DFT results

formula & space group & case & expt. & functional & average volume per atom [Å^3/atom] \\
\hline
Cr3Si-type Nb₃Sb & - & -1.6% biaxial strain in the (001) plane & unstrained Nb3Sb (Pm-3n): volume = 18.19 Å³/atom (diffraction) & GGA-PBEsol & 18 \\
Pd₄Au₃Ag₂Cd₃ & P-3m1 & - & - & GGA-PBEsol & 17 \\
AlB₅P₆ & Amm2 & at 3 GPa & - & GFN1-xTB (tight binding) & 16 \\
Cu₃In₂AlO₆ & C2/m & - & - & GGA-PBE & 13 \\
Pb3SnSeTe3 & P4/mmm & +1% uniaxial strain along [110] & - & PET-OMAD-S (machine-learned potential) & 32 \\
B2 AuTi & - & - & volume = 17.23 Å³/atom (diffraction) & EAM (force field) & 18 \\
SnSi₇ & P-43m & - & - & GGA-PBE & 22 \\
Fe₃PdNi₂ & C2/m & -1% biaxial strain in the (001) plane & - & EAM (force field) & 12 \\
In₄SbP₃ & P-43m & +2.4% biaxial strain in the (001) plane & - & DFT-LDA & 27 \\
spherocobaltite (cobalt carbonate) & - & - & volume = 9.37 Å³/atom (diffraction) & GGA-PBE & 10 \\
Ge₂Si₃ & C2/m & +2% biaxial strain in the (001) plane & - & GFN1-xTB (tight binding) & 23 \\
Ga4TeSe2S & P3m1 & - & - & PET-MAD-S 1.6+D3(BJ) (machine-learned potential) & 25 \\